compound, space group, system, experiment, method, remark, highest optical phonon frequency at Γ [cm-1]
TeZn, F-43m, at a pressure of 1.5 GPa, "TeZn (zinc blende, F-43m) at ambient pressure: highest zone-centre phonon = 177 cm⁻¹ (single crystal, 300 K, off-resonance Raman)", PBEsol, without LO-TO splitting, 191
CaO2Zn, I4_1/amd, -, -, SevenNet-0 (machine-learned potential), without LO-TO splitting, 475
beta′-AgMg, -, at a pressure of 15 GPa, -, PBE+D4, without LO-TO splitting, 272
TaW3, Cmmm, -, -, EAM (force field), without LO-TO splitting, 222
zinc blende AlAs, -, uniaxially strained by +4.5% along [001], "unstrained AlAs (zinc blende, F-43m): highest zone-centre phonon = 363 cm⁻¹ (Raman)", PBE, without LO-TO splitting, 341
B11 CuTi, -, -, -, PBEsol, without LO-TO splitting, 310
tetragonal H2Zr, -, at a pressure of 15 GPa, -, PET-OMAD-S (machine-learned potential), without LO-TO splitting, 1393
NbAs, I41md, -, "highest zone-centre phonon = 275 cm⁻¹ (body-centred tetragonal, non-centrosymmetric (C4v), single crystal, 300 K, Raman spectroscopy)", PET-OMAD-S (machine-learned potential), without LO-TO splitting, 272